Crystal	Symmetry	Case	Functional	Remark	Magnetic moment [Bohr magnetons per atom]	expt.
rhombohedral Ag2RuBr6	R-3	-	rVV10	-	0.22	-
cubic FePbF6	Fm-3m	-	MS-PBEl	-	0.52	-
orthorhombic TiFe2Co2Au	Imm2	+1% (001) biaxial strain	rev-vdW-DF2	doubtful	1.07	-
cubic TaTiMn4	F-43m	-	PBEsol	-	0.32	-
anti-ThCr2Si2-type Er2BiO2	-	-	PBEsol	-	1.13	-
tetragonal Ti2CuIn	P4/mmm	cell parameters taken from Ti2PdIn	r2SCAN	doubtful	0.56	-
L21 MnCo2Al	-	+1.6% (001) biaxial strain	WC	-	1.01	unstrained MnCo2Al (Fm-3m): saturation moment per atom 0.99 μB (polycrystal, 5 K, SQUID magnetometry)
rhombohedral BaVO2	R-3m	-	PBEsol+SOC	not the ground state	0.63	-
VPb2I6	C2/m	-	HSE06	-	0.33	-
Heusler ScCo2Sn	-	-	r2SCAN+SOC	-	0.28	saturation moment per atom 0.255 μB (at 4.2 or 5 K)
L12 TiCo3	Pm-3m	-	LDA (VWN)	-	0.00	-
tetragonal Nb2Mn	I4/mcm	-	r2SCAN+rVV10	-	0.48	-
orthorhombic CoNiAgIr	Pmm2	+1% uniaxial deformation along [010], cell otherwise fixed	HSE06	-	1.06	-
tetragonal CoNiZnSn	I-4m2	cell parameters taken from CoNiZnGe	HSE12s	-	0.42	-
cubic MnIrPtAl	F-43m	-	HSE06	-	1.26	-
tetragonal manganese gallium selenide (MnGa2Se4)	I-4	-3.6% biaxial strain parallel to (001), zero out-of-plane strain	v2-sregTM	-	0.71	-
orthorhombic Mn2ZnGaGe2	Cmcm	-	vdW-DF-cx	-	0.66	-
Mn5Si	Cmmm	at 2 GPa	OFR2	-	0.53	-
orthorhombic V3Pd6ZnCd2	Cmmm	-	r2SCAN	-	0.42	-
tetragonal GdSnN	P4/nmm	under 2 GPa	HSEsol	-	2.19	-
cubic Mg3NiO4	Pm-3m	uniaxial strain ε = +1.5% along [110]	r2SCAN+rVV10	-	0.00	-
tetragonal Ca2PtFeN	P4/mmm	-	PBEsol	-	0.20	-
pyrophanite (MnTiO3)	R-3	-	SCAN	-	0.00	-
trigonal Co2AgAl	P3m1	uniaxial strain ε = +2% along [1-100]	HSE06	-	1.04	-